{"compound": "sodium chromium selenide NaCrSe2", "space_group": "R-3m", "system": "Pt_{Cr}, 25% Pt doping", "method": "GGA-PBEsol", "lattice constant a [Å]": 3.738, "unit-cell parameter c [Å]": 20.22, "average nearest-neighbor distance at the 6-coordinate dopant site [Å]": 2.558, "change in average atomic volume [%]": 1.160}
{"compound": "cubic barium chloride", "space_group": "Fm-3m", "method": "HSE", "calculated E_gap [eV]": 6.93}
{"compound": "magnesium oxide", "system": "(110) thin film, approximately 8 Å thick, with Cd on the outermost Mg sites", "method": "PBE+D3(BJ)", "E_vac − E_CBM [eV]": 4.34}
{"compound": "indium antimonide", "system": "(110) surface plane, t_film = 13.8 Å", "method": "WC", "ionisation energy [eV]": 4.42, "lab value": "ionisation energy 4.77 eV (single crystal, (110) face, 300 K, p-type, 5e14 cm-3, photoelectric emission)"}
{"compound": "titanium tantalum vanadium silicide Ti2TaVSi4", "space_group": "Pmmm", "method": "vdW-DF", "average volume per atom [Å³ per atom]": 15.3}
{"compound": "Y2Ni2Al intermetallic", "space_group": "Immm", "system": "(100) surface plane, t_film = 6.2 Å", "method": "GGA-PBEsol", "average distance from each atom to its closest neighbor [Å]": 2.536, "film thickness measured between the outermost atomic centers [Å]": 4.152, "shortest interatomic distance [Å]": 2.325}
{"compound": "TiGeSi", "space_group": "Fdd2", "system": "(010) surface plane, t_film = 6.5 Å", "method": "PET-OMat-S (machine-learned potential)", "specific surface energy [J/m²]": 1.53}
{"compound": "CdHgZnTe3", "space_group": "Cm", "system": "(010) surface, 9.2 Å film", "method": "HSE06@PBE", "E_vac − E_CBM [eV]": 3.82}
{"compound": "andalusite (Al2SiO5)", "system": "Sn_{Al} (6-fold site), on 1 of 8 sublattice sites", "method": "GGA-PBEsol", "ΔE_sub [eV]": 6.20}
{"compound": "TiSiC2", "space_group": "P63mc", "system": "neutral V_{C} (next to 3 Si and 1 Ti), 32 atoms per supercell", "method": "DFT-LDA", "calculated E_LUMO − E_HOMO [eV]": 0.000}
{"compound": "nickel zinc indium antimonide NiZnInSb", "space_group": "P3m1", "method": "GGA-PBE", "compression modulus [GPa]": 71}
{"compound": "Sn2Ge3Si7", "space_group": "P3m1", "system": "neutral V_{Ge} (site 1 of 3), 36-atom host supercell, chemical potentials taken from the elemental phases", "method": "DFT-LDA", "remark": "doubtful: it includes the strain energy of another functional's geometry", "formation enthalpy [eV]": 3.05}
{"compound": "ZrNbCN", "space_group": "R3m", "system": "neutral N-on-C antisite, 28-atom cell, from the pure elements", "method": "GGA-PBEsol", "formation enthalpy [eV]": -1.56}
{"compound": "vanadium digermanide", "space_group": "P6222", "system": "(0001) surface plane, t_film = 6.6 Å", "method": "DFT-LDA", "vacuum work function [eV]": 4.53}
{"compound": "Mn3Ir intermetallic", "space_group": "P63/mmc", "system": "(0001) surface plane, t_film = 8.0 Å", "method": "GGA-PBE", "remark": "doubtful: it includes the strain energy of another functional's geometry", "specific surface energy [J/m²]": 2.61}
{"compound": "AuAg intermetallic", "space_group": "R-3m", "system": "(11-20) surface plane, t_film = 8.6 Å", "method": "GGA-PBEsol", "vacuum work function [eV]": 4.69}
{"compound": "La2ScInO6", "space_group": "P21/c", "system": "(010) surface, 11.7 Å film", "method": "r²SCAN+rVV10", "ionisation energy [eV]": 5.93}
{"compound": "Ti2Mo3", "space_group": "C2/m", "system": "(100) surface, 12.7 Å film", "method": "GGA-PBE", "near-Fermi-level density of states (DOS, window half-width ≈ 0.2 eV) [states/eV per atom]": 1.153}
{"compound": "niobium phosphide", "space_group": "I41md", "system": "(110) surface plane, t_film = 7.0 Å", "method": "GGA-PBEsol", "vacuum work function [eV]": 3.99}
{"compound": "Si2GeO6", "space_group": "C222", "method": "GGA-PBE", "remark": "doubtful: it includes the strain energy of another functional's geometry", "mixing energy relative to SiO2 and GeO2 in the P6422 structure [meV/atom]": 5.509}
{"compound": "rh-indium oxide", "system": "(0001) surface plane, t_film = 4.8 Å", "method": "DFT-LDA", "E_vac − E_CBM [eV]": 4.68, "lab value": "In2O3 (Ia-3): electron affinity 4.45 eV"}
{"compound": "Ge2TeSe", "space_group": "Pm", "method": "HSE", "remark": "doubtful: it includes the strain energy of another functional's geometry", "mixing energy relative to GeTe and GeSe in the R3m structure [meV/atom]": -17.35}
{"compound": "yttrium scandium indium nitride YSc2InN4", "space_group": "I-4m2", "system": "(100) surface plane, t_film = 6.9 Å", "method": "GGA-PBE", "E_vac − E_CBM [eV]": 2.83}
{"compound": "2H-aluminum phosphide", "system": "(10-10) surface plane, t_film = 10.0 Å", "method": "r²SCAN+rVV10", "ionisation energy [eV]": 5.93}
{"compound": "indium gallium aluminum nitride InGaAl4N6", "space_group": "Cm", "method": "PBE+D3", "calculated E_gap [eV]": 2.39}
{"compound": "GeSi5N8", "space_group": "I-4", "system": "neutral H_{i}, 28-atom host supercell, chemical potentials taken from the elemental phases", "method": "SevenNet-0+D3(BJ) (machine-learned potential)", "formation enthalpy [eV]": 0.65}
{"compound": "indium gallium selenide InGaSe2", "space_group": "R3m", "system": "ultrathin sheet, 3L", "method": "r²SCAN+D3(BJ)", "calculated E_gap [eV]": 1.10}
{"compound": "β-silicon nitride", "space_group": "P63/m", "system": "(0001) surface plane, t_film = 4.4 Å", "method": "GGA-PBEsol", "ionisation energy [eV]": 5.89}
{"compound": "nickel tungstate", "space_group": "P2/c", "system": "(001) surface plane, t_film = 5.0 Å", "method": "PBE+U", "remark": "doubtful: it includes the strain energy of another functional's geometry", "specific surface energy [J/m²]": 0.99}
{"compound": "MnCo3Pt2Ni2 intermetallic", "space_group": "C2/m", "method": "SevenNet-0 (machine-learned potential)", "compression modulus [GPa]": 182}
{"compound": "Ge2SSe", "space_group": "Pmc21", "system": "sheet, 1 layer", "method": "DFT-LDA", "calculated direct band gap [eV]": 1.317, "lab value": "bulk Ge2SSe (alloy, Pnma): smallest direct gap 1.38 eV (polarised absorption and photoreflectance)"}
{"compound": "beta-lithium arsenate", "system": "Cl_{O} (site 3 of 3), on 1 of 16 sublattice sites", "method": "r²SCAN", "total magnetization of the cell [μB]": 1, "maximum spin magnetic moment on a single atom [μB]": 0.146}